First-principles data

- C14 HfFe2 [P63/mmc, no. 194]: DFT (r2SCAN) volume 14.5 Å³/atom
- tetragonal Zr3Al2 [P42/mnm, no. 136]: DFT (r2SCAN) volume 20.5 Å³/atom
- monoclinic LiAlV2O4 [P2/m, no. 10]: r²SCAN+U volume 8.9 Å³/atom
- α-Mg3Sb2: r²SCAN+rVV10 volume 25.9 Å³/atom; vs experiment: volume 26.18 Å³/atom (diffraction)
- monoclinic CaFeO(PO4) [C2/c, no. 15]: hybrid DFT (HSE06) volume 11.5 Å³/atom
- hexagonal Hf2S [P63/mmc, no. 194]: r²SCAN+D4 volume 19.0 Å³/atom
- triclinic C20Sb3O2F5 [P1, no. 1]: r²SCAN+rVV10 volume 13.3 Å³/atom
- elpasolite Cs2NaLuF6: DFT (PBE) volume 19.2 Å³/atom
- monoclinic Y4Mn5Al3 [C2/m, no. 12]: r²SCAN+rVV10 volume 20.0 Å³/atom
- elpasolite Rb2NaYF6 [Fm-3m, no. 225]: hybrid DFT (HSE06) volume 17.7 Å³/atom; vs experiment: volume 17.59 Å³/atom (diffraction)
- monoclinic Na2LaBiS4 [C2, no. 5]: r²SCAN+rVV10 volume 24.2 Å³/atom
- monoclinic PbCl2·2H2O [P21, no. 4]: r²SCAN+rVV10 volume 14.1 Å³/atom
- Sr2GaNbO6 [I4/m]: DFT (r2SCAN) volume 12.3 Å³/atom
- chalcopyrite Ga2AsP [I-42d]: DFT (r2SCAN) volume 21.4 Å³/atom
- trigonal SrMg2Sb2 [P-3m1, no. 164]: DFT (PBE) volume 30.8 Å³/atom; vs experiment: volume 29.96 Å³/atom (diffraction)
- orthorhombic PNH5Cl [Pmn21, no. 31]: r²SCAN+D4 volume 12.5 Å³/atom
- orthorhombic CsAu3S2 [Cmcm, no. 63]: r²SCAN+rVV10 volume 28.4 Å³/atom; vs experiment: CsAu3S2 (P-3m1): volume 28.11 Å³/atom (diffraction)
- tetragonal TlSc2F7 [I4/mmm, no. 139]: DFT (r2SCAN) volume 13.6 Å³/atom
- monoclinic Ca2Zr3O8 [Pm, no. 6], spin-restricted: DFT (r2SCAN) volume 13.1 Å³/atom
- orthorhombic Cs2CoO3 [Cmcm, no. 63]: r²SCAN+rVV10 volume 21.7 Å³/atom
- tetragonal RbLiCaTe2 [I-4m2, no. 119]: DFT (r2SCAN) volume 37.3 Å³/atom
- rhombohedral K2AgCuF6 [R3, no. 146]: DFT (r2SCAN) volume 15.4 Å³/atom
- orthorhombic K2Na2SiSe4 [Ibam, no. 72]: r²SCAN+rVV10 volume 29.6 Å³/atom
- rhombohedral NiMn2Cr2Se6 [R-3, no. 148]: DFT (r2SCAN) volume 19.6 Å³/atom